Computed values

Crystal & Symmetry & System & experiment & Method & Result \\
\hline
HgCd4Ga2Se8 & I-4m2 & - & - & r2SCAN+rVV10 & atomic volume 27 Å³/atom \\
calcite-type ZnCO$_{3}$ & - & temperature: 300 & thermal conductivity = 3.31 W/(m K) (polycrystal, 99% dense, 308 K, measured on a machined disk) & HSE06 hybrid DFT & lattice thermal cond. κ$_{latt}$ ∥ c (T = 300 K, HSE06, Boltzmann eq.) 4.33 W/(m·K) \\
Er3Tl & Pnma & (100) surface & - & r2SCAN meta-GGA & work function Φ 3.5 eV \\
MgCuSb & #62 & - & - & Boltzmann equation in r2SCAN & off-diagonal share of the lattice thermal conductivity at room temperature from r2SCAN Boltzmann transport 35.00 %; average frequency-normalised phonon broadening at room temperature at the r2SCAN level 6.7 % \\
Cd$_{2}$ZnS$_{3}$ & #44 & - & - & r2SCAN+rVV10 & atomic volume 23 Å³/atom \\
CaPt6P2 & Pa-3 & - & - & r2SCAN, from the optical spectrum & intraband plasma energy ħω_p 1.95 eV \\
BaNb2O6 & Pbam & - & BaNb2O6 (P21/c): volume = 13.86 Å³/atom (diffraction) & HSE06 hybrid DFT & atomic volume 14 Å³/atom \\
MgCrF6 & R-3 & - & - & r2SCAN+U & density 3.29 g/cm3; decomposition energy (negative if stable) -41 meV atom⁻¹ \\